DFT results

CaNb₂S₆ (C2/m) by DFT-r2SCAN => bulk modulus 47 GPa
FePt₅ (P4/mmm) by BEEF-vdW => net moment 0.66 μB/atom
SrIn₂SnO₆ (R-3), -0.5% (0001) biaxial strain by DFT-HSE06 => computed band gap 3.98 eV
Rb₂TeCl₄Br₂ (I4/mmm) by DFT-r2SCAN => volume 32.1 Å³/atom
Cu6PbO8 (Fm-3m), at 6 GPa by PBEsol+DMFT => computed band gap 1.04 eV
W₃ZrS₇Te (P3m1), +1.6% biaxial strain parallel to (0001), zero out-of-plane strain by HSE06+D3(BJ) => density of states within about 0.4 eV of the Fermi level 0.122 states/eV per atom
molysite (FeCl₃) by r2SCAN+rVV10 (remark: not the ground state) => volume 22.9 Å³/atom; vs measured: volume = 23.04 Å³/atom (diffraction)
beta-Li₃TaO₄, uniaxial [100] strain of -1% by DFT-PBEsol => computed smallest direct gap 4.563 eV; vs measured: unstrained Li3TaO4 (C2/c): smallest direct gap = 4.85 eV (diffuse reflectance)
CoNiRu (P3m1) by DFT-PBEsol => volume 11.6 Å³/atom
MnFe₂Pb₃ (Cmmm) by DFT-HSE06 => energy of formation 0.17 eV/atom
Pd₉CuSn₂ (P4/mmm) by SOGGA (remark: doubtful: it includes the strain energy of another functional's geometry) => energy of formation -0.36 eV/atom
Ga₄Al₃N₄As₃ (R3m) by PET-OMAD-S (machine-learned potential) => energy of formation -0.31 eV/atom